DFT results

cubic sodium yttrium gold bromide Na$_{2}$YAuBr$_{6}$ (Fm-3m) by PBE → V/N 35.3 Å³ per atom
zinc-blende mercury selenide (F-43m) by LDA → V/N 28.0 Å³ per atom [expt.: volume 28.07 Å³/atom (diffraction)]
GeSnSe$_{4}$, 2D sheet by PBEsol → calculated min. direct gap 0.369 eV
pyrite-type PtP2 (Pa-3), +3% biaxial strain in the (001) plane by PBEsol (remark: without LO-TO splitting) → highest phonon wavenumber at q = 0 (without LO–TO splitting) 468 cm-1
face-centered cubic erbium by PET-OMat-S (machine-learned potential) (remark: not the ground state) → bulk modulus K 38 GPa [expt.: Er (P63/mmc): bulk modulus 41.1 GPa (measurement temperature between 1 and 300 K)]
CaAu5 (F-43m), -3% biaxial strain in the (111) plane by PBEsol → D(E) averaged from about 0.2 eV below to about 0.2 eV above E$_{F}$ 0.346 states/eV per atom, ΔE vs. the undeformed cell 24.85 meV per atom, half-trace of the in-plane stress tensor (compression negative) -7.148 GPa
cubic titanium iron antimonide TiFeSb (F-43m) by AM05 → D(E) averaged from about 0.2 eV below to about 0.2 eV above E$_{F}$ 1.200 states/eV per atom, average electron speed at the Fermi level 1.809 10⁵ m/s, spin polarization around the Fermi energy -64.52 %, highest spin magnetic moment among all atomic sites 1.014 μB
monoclinic strontium bismuth niobium oxide Sr$_{4}$BiNbO$_{8}$ (C2/m) by SevenNet-l3i5 (machine-learned potential) → lowest ω$_{opt}$(Γ) (< 0 if imaginary) -209.1 cm-1
Al2LuYO6 (P-3m1, No. 164) by HSE06@PBE → calculated min. direct gap 5.687 eV
GeSi5C5Sn (R3), -1% biaxial strain in the (0001) plane by PBE → out-of-plane strain ε$_{⊥}$ for the (0001) orientation 0.205 %
Fe5CoNi4 (P2/m) by PBEsol → D(E) averaged from about 0.2 eV below to about 0.2 eV above E$_{F}$ 0.798 states/eV per atom, spin polarization around the Fermi energy -30.76 %, highest spin magnetic moment among all atomic sites 2.512 μB
tetragonal rubidium nitride RbN$_{2}$ (I4/mmm), (100)-plane biaxial strain: +1.5%, cell clamped out of plane by PET-OMat-S (machine-learned potential) → lowest ω$_{opt}$(Γ) (< 0 if imaginary) 132.9 cm-1